Compound	Symmetry	System	Functional	Result	experiment
diamond cubic Si	Fd-3m	at 1.5 GPa	PET-OMAD-S (machine-learned potential)	shear modulus (Hill average) 50.78 GPa; Young's modulus (Hill average) 129.2 GPa; elastic constant C11 143.7 GPa; elastic constant C12 69.73 GPa; elastic constant C44 62.82 GPa; Poisson's ratio (Hill average) 0.272	Si (Fd-3m) at ambient pressure: shear modulus = 64.1 GPa, Young's modulus = 165 GPa (bulk), C11 = 165.6 GPa (298 K), Poisson's ratio = 0.22 (polycrystal, polysilicon); Si (cubic, Fd-3m) at ambient pressure: C44 = 79.6 GPa (single crystal, 298 K); Si (diamond, Fd-3m) at ambient pressure: C12 = 63.9 GPa (300 K)
Sn2ScIn	Fm-3m	-	GGA-PBEsol	theoretical band gap 0.0 eV	-
GeSiO4	P2	-1% uniaxial strain along [001]	PET-OMAD-S (machine-learned potential)	volume 13 Å³/atom	-
Au3Zn	#221	on the lattice of Au3Cd	PET-OMat-S (machine-learned potential)	lowest optical phonon at the zone centre (negative if imaginary) 33.20 cm⁻¹	-